r2SCAN+rVV10 run on potassium hexafluoroplatinate (Fm-3m) finished: crystallographic density Dx = 4.77 g/cm3, ΔE vs. competing phases = 23 meV atom⁻¹, cohesive energy per atom = 3.87 eV atom⁻¹
r²SCAN run on RbBr2F (P4/nmm) finished: volume = 30 A^3/atom
r2SCAN+D4 run on Pt2TeSeS2 (Pmc21) finished: exfoliation energy = 24.2 meV Å⁻²
DD-RSH-CAM with spin-orbit coupling run on MgCs3BrCl4 (I4/mcm) finished: theoretical lowest direct band-to-band transition energy minus band gap in DD-RSH-CAM = 0.00 eV
r²SCAN run on delta-tantalum oxide nitride finished: G-modulus = 73 GPa, Young's modulus = 198 GPa
HSE (25% exact exchange in Si, 33% in Ge) defect energies in mass action run on Si, doped with 10^19.3 cm⁻³ B, grown at 1200 °C with 10^0 bar of hydrogen, annealed at 600 °C finished: log₁₀ of the hole density in cm⁻³ = 19.30, log₁₀(solubility/cm⁻³) = 19.68, chemical potential excess over saturation = -0.172 eV
PBEsol run on Si-polar (111) surface of zinc-blende SiC at −0.5% applied strain with CN at two-thirds of the sites and arsenic at the rest (remark: counted from the hydrogen-terminated face) finished: surface stress change = -1.56 N/m
r²SCAN run on ZnCuPt2(111) surface (P4/mmm) finished: workfunction = 5.1 eV
r²SCAN run on Ba2SeS (R-3m) finished: volume = 35 A^3/atom
r2SCAN+rVV10 run on gallium orthoarsenate (P-42_1m) finished: magnetization M = 0.0 μB/atom
r²SCAN run on Tb2Ni2B2C2H (Pm), without spin polarization finished: formation energy per atom = -0.5 eV atom⁻¹
r²SCAN run on NaB2AsO6 (R-3) finished: formation energy per atom = -2.1 eV atom⁻¹
r²SCAN run on Sn2GaNb5 (I4/mcm) finished: formation energy per atom = -0.3 eV atom⁻¹
r2SCAN+rVV10 run on TiCu2F6 (P-31m) finished: magnetization M = 0.0 μB/atom
HSE06 run on LiGaI2 (P21/m) finished: theoretical bandgap energy = 1.7 eV
r2SCAN+rVV10 run on SrWS4 (I-42m) finished: magnetization M = 0.0 μB/atom
r2SCAN+rVV10 run on LiGaGeO4 (P4122) finished: electron density-of-states effective mass = 0.35 m_0, effective electron mass mn* in the direction of lowest mass = 0.35 m_0, effective electron mass mn* in the direction of largest mass = 0.36 m_0, splitting between the lowest and next conduction bands at the conduction band minimum = 1.58 eV, m*_DOS,h = 13.22 m_0, minimum eigenvalue of the hole effective-mass tensor = 4.43 m_0
VASP (PBEsol) run on CuGaSe2 containing 10^16 Na atoms/cm³, grown at 950 °C, anion richness 1 (0 = anion-poor, 1 = anion-rich) and copper share 1 (remark: in holes, at the solubility limit) finished: log₁₀(doping limit/cm⁻³) = 21.08
r2SCAN+rVV10 run on Al2MgTe4 (I-4) finished: volume = 32 A^3/atom
r²SCAN run on MgAcSi (I4/mmm) finished: theoretical bandgap energy = 0.0 eV
r2SCAN+rVV10 run on GaMo3B3 (Cmcm) finished: formation energy per atom = -0.4 eV atom⁻¹
r²SCAN run on Ag2Pt(0001) surface (P-3m1) finished: E_surf = 1.1 J/m2
r²SCAN run on HfLu2 (C2/m) finished: volume = 26 A^3/atom
DD-r2SCANH with spin-orbit coupling run on WYO4Br (C2/m) finished: excess of the smallest direct bandgap over the fundamental bandgap at the DD-r2SCANH level = 0.37 eV
PBE run on thorium diboride(20-21) surface (P6/mmm) finished: E_surf = 1.9 J/m2
PBEsol run on trizinc bis(orthophosphate) (P-1) finished: crystallographic density Dx = 4.44 g/cm3 [lab value: Zn3(PO4)2 (monoclinic): density = 4 g/cm³ (288 K)]
r2SCAN+rVV10 run on AuHg (P-3m1) finished: theoretical bandgap energy = 0.0 eV
r²SCAN run on Sn3Au3K(101) surface (Pmmn) finished: workfunction = 3.5 eV
LDA run on ReMoAlO8 (P3m1) finished: formation energy per atom = -2.3 eV atom⁻¹
r²SCAN run on ThSnP2O8 (P-1) finished: magnetization M = 0.0 μB/atom
r²SCAN run on MnRhAs (P-62m) finished: volume = 15 A^3/atom [lab value: volume = 15.02 Å³/atom (diffraction)]
VASP (RPBE) run on Pd3Cu overlayer on Rh-covered Pt(111) (strain +1.5%) finished: d-band center εd = -1.72 eV